DFT results

We ran optB88-vdW on the Mn-Ga compound MnGa₄ (space group Im3̄m) and found that its average volume per atom is 17.6 Å³ per atom.
In experiments on SbSBr (Pnma), the optical gap is 2.22 eV (optical absorption). We ran r²SCAN0 on antimony sulfide bromide (space group Pnma) (at the r2SCAN+rVV10 geometry) and found that its theoretical energy band gap is 3.23 eV.
Experiment gives LiF (Fm-3m) a longitudinal speed of sound of 7.149 km/s (NaCl structure, polycrystal, derived from elastic constants and density, VRH average), a transverse speed of sound of 4.305 km/s (NaCl structure, polycrystal, derived from elastic constants and density, VRH average) and a Debye temperature of 732 K (calorimetric, low-temperature specific heat). When LiF (space group Fm-3m) is calculated with optB88-vdW, the longitudinal sound speed c_l is 7.37 km s⁻¹, the S-wave velocity V_S is 4.49 km s⁻¹ and the θ_Debye is 731 K.
When Cs2CuCl4 (Pnma) is measured, the volume is 32.86 Å³/atom (diffraction). When caesium tetrachlorocuprate (space group Pnma) is calculated with r2SCAN, the average volume per atom is 33.1 Å³ per atom.
In experiments on BaIrO3 (Pm-3m), a = 4.101 Å (diffraction). When cubic perovskite barium iridium trioxide is calculated with HSE06, the cell parameter a is 4.012 Å.
In experiments on WB (I41/amd), the volume is 10.27 Å³/atom (diffraction). We ran r²SCAN+D4 on α-WB (space group I41/amd) and found that its average volume per atom is 10.3 Å³ per atom.
In the lab, HgSO4 (Pmn21) shows a formation enthalpy of -1.222 eV/atom (powder, standard thermochemical table). We ran MS2 on mercury(II) sulfate (space group Pmn2₁) and found that its ΔH_f is -1.02 eV atom⁻¹.
Experiment gives BaFe2Se3 (Pnma) a band gap of 0.25 eV (single crystal, 300 K, optical conductivity onset from reflectivity). We ran vdW-DF-cx on BaFe2Se3 (space group Pnma) and found that its theoretical energy band gap is 0.00 eV.
In experiments on CeAl2 (Fd-3m), the formation enthalpy is -150 kJ/mol (powder, 300 K, direct isoperibol calorimetry). We ran revPBE+D3 on CeAl2 (space group Fd-3m) and found that its ΔH_f is -0.42 eV atom⁻¹.
As measured, Ba (Im-3m) has a = 5.025 Å (cI2). We ran BLYP on Ba (space group Im-3m) and found that its cell parameter a is 5.102 Å.
We ran r²SCAN+D3 on W5Si3-type Cr₅Si₃ (remark: in its own antiferromagnetic order) and found that its net spin moment is 0.00 μB/atom.
In experiments on Cs2MgGe3Se8 (P212121), the volume is 30.95 Å³/atom (293 K, diffraction). When Cs2MgGe3Se8 (space group P212121) is calculated with PBE, the average volume per atom is 35.0 Å³ per atom.
We ran RPBE on antifluorite diberyllium carbide and found that its elastic tensor component C33 is 555 GPa, its elastic tensor component C44 is 194 GPa and its elastic tensor component C66 is 194 GPa.
Experimentally, CsAuCl3 (I4/mmm) has a = 7.49, c = 10.87 Å (tetragonal perovskite superlattice). When tetragonal CsAuCl₃ perovskite is calculated with vdW-DF-cx, the cell parameter a is 7.353 Å and the c lattice constant is 10.814 Å.
We ran AM05 on cubic perovskite TlMnCl3 (space group Pm-3m) and found that its average volume per atom is 24.4 Å³ per atom.
Experimentally, Fe2TiO4 (Fd-3m) has a band gap of 2.12 eV. When Fe2TiO4 (space group Imma) is calculated with r²SCAN0, the theoretical minimum direct band gap is 2.38 eV.
When AlI3 (space group P21/c) is calculated with PBE0, the theoretical minimum direct band gap is 5.13 eV.
We ran PBE on lutetium nickel carbide (LuNiC₂) (space group Amm2) and found that its ΔH_f is -0.31 eV atom⁻¹.
In experiments on Ni4B3 (Pnma), the formation enthalpy is -179.1 kJ/mol (orthorhombic, 298 K). When orthorhombic Ni₄B₃ is calculated with PBEsol, the ΔH_f is -0.34 eV atom⁻¹.
Experimentally, RbPb2Br5 (I4/mcm) has an optical gap of 3.42 eV (polarized optical absorption edge). We ran HSEsol on RbPb2Br5 (space group I4/mcm) and found that its theoretical minimum direct band gap is 3.98 eV.
We ran CAM-B3LYP on manganese zinc arsenide (Mn₂ZnAs₂) (space group P3̄m1) (r2SCAN-optimized structure) and found that its theoretical minimum direct band gap is 3.66 eV.
Experiment gives AlN (P63mc) a formation enthalpy of -76.5 kcal/mol (298 K). We ran LAK on zinc-blende aluminium nitride and found that its ΔH_f is -1.53 eV atom⁻¹.
Experiment gives Zr5Pb3 (P63/mcm) a = 8.53 Å (Mn5Si3 type). When the Zr-Pb compound Zr₅Pb₃ (space group P6₃/mcm) is calculated with MS2, the cell parameter a is 8.571 Å and the c lattice constant is 5.827 Å.
In the lab, MgCr2O4 (Fd-3m) shows an ordered moment of 2.63 μB (for Cr, 4.2 K). We ran revTPSS on spinel magnesium chromite and found that its Cr spin magnetic moment m_s is 2.35 μ_B.